When CsMgBeCl<sub>5</sub> (P1) is calculated with HSE06, the theoretical band gap is 6.7 eV. We ran r²SCAN on VNi<sub>5</sub> (P4/mmm) and found that its volume is 11 Å³/atom. We ran GGA-PBEsol on NiCo3 (Pmmm) (remark: without LO-TO splitting) and found that its highest zone-center phonon is 273 cm-1. When GaAlNP (P3m1) is calculated with HSE06, the lowest optical phonon at the zone centre (negative if imaginary) is 72.54 cm⁻¹. We ran HSE06 on GaIn<sub>2</sub>As<sub>2</sub>Sb (P3m1) and found that its density of states within about 0.2 eV of the Fermi level is 0.038 states/eV per atom. We ran HSE06 on NiSn (Pm-3m) and found that its density of states within about 0.2 eV of the Fermi level is 0.396 states/eV per atom and its mean Fermi velocity is 7.656 10⁵ m/s. When Sn<sub>2</sub>TiSiO<sub>6</sub> (R3) is calculated with vdW-DF-cx, the electron effective mass is 1.67 m_e. When Cs<sub>2</sub>MgCl<sub>4</sub> (I4/mmm) is calculated with r²SCAN, the lattice constant a is 5.102 Å, the lattice constant c is 16.96 Å, the density is 3.248 g/cm³, the mean distance to the nearest neighbour is 2.809 Å and the mean distance from Cl to its nearest neighbour is 2.526 Å. We ran GGA-PBEsol on PdSn<sub>2</sub> (Fm-3m) ([001] axis strained uniaxially by -3%) and found that its lowest optical phonon at the zone centre (negative if imaginary) is 125.1 cm⁻¹. We ran r²SCAN+rVV10 on 2H-SiC (P63mc) (+0.75% biaxial strain in the (11-20) plane) and found that its theoretical band gap is 2.5 eV. As measured, unstrained SiC (2H, P63mc) has a band gap of 3.2 eV. We ran GGA-PBEsol on MgLaSn (I4/mmm) and found that its formation energy is -0.6 eV/atom. When Ga<sub>2</sub>SbAs (Cm) is calculated with GGA-PBEsol, the highest zone-centre vibration of the computed cell is 254.4 cm⁻¹ and the energy of mixing from GaSb and GaAs in the R-3m structure is 7.860 meV/atom. We ran rev-vdW-DF2 on ZnSnPAs (I2<sub>1</sub>2<sub>1</sub>2<sub>1</sub>) (remark: doubtful: the gap is so narrow that the bands may be inverted) and found that its electron effective mass is 0.02 m_e. We ran AM05 on stannite Cu<sub>2</sub>HgGeS<sub>4</sub> (I-42m) (strained +3.38% in shear between [001] and [110]) and found that its energy relative to the unstrained cell is 2.673 meV/atom and its shear stress is 1.251 GPa. We ran r²SCAN+SOC on Fr2CsScF6 (I4/m) and found that its theoretical band gap is 6.8 eV. When elemental phosphorus (P) (R-3m) (P = 4 GPa) is calculated with r²SCAN+D3(BJ), the theoretical smallest direct gap is 1.823 eV. Measurements on P (orthorhombic layered black phosphorus, Cmce) at ambient pressure find a band gap of 0.3 eV (electrical measurements). When CaYIr<sub>2</sub>Ga (Imm2) (strained +3% in shear between [001] and [100]) is calculated with HSE06, the density of states within about 0.2 eV of the Fermi level is 0.425 states/eV per atom, the energy relative to the unstrained cell is 2.634 meV/atom and the shear stress is 1.392 GPa. We ran optPBE-vdW on Ba<sub>3</sub>Mn<sub>2</sub>S<sub>6</sub> (I4/mmm) and found that its magnetic moment is 0.7 μB/atom. When YPdMgGe<sub>2</sub> (I-4m2) is calculated with MACE-MPA-0 (machine-learned potential), the bulk modulus is 89 GPa. When Au2AgZn (P4/mmm) (at 8 GPa) is calculated with HISS, the theoretical band gap is 0.0 eV. We ran r²SCAN on LiYS<sub>2</sub> (I-42d) (remark: without LO-TO splitting) and found that its highest zone-center phonon is 323 cm-1. We ran GGA-PBEsol on Sr<sub>3</sub>MgN (Pm-3m) and found that its resistivity at 300 K is 34 μΩ cm. We ran HSE06 on Y<sub>5</sub>B (R-3m) and found that its theoretical band gap is 0.0 eV. We ran PBE0 on NiAs-type magnesium selenide (P6<sub>3</sub>/mmc) and found that its theoretical smallest direct gap is 4.035 eV. In experiments on MgSe (zinc blende, F-43m), the band gap is 4.05 eV (300 K).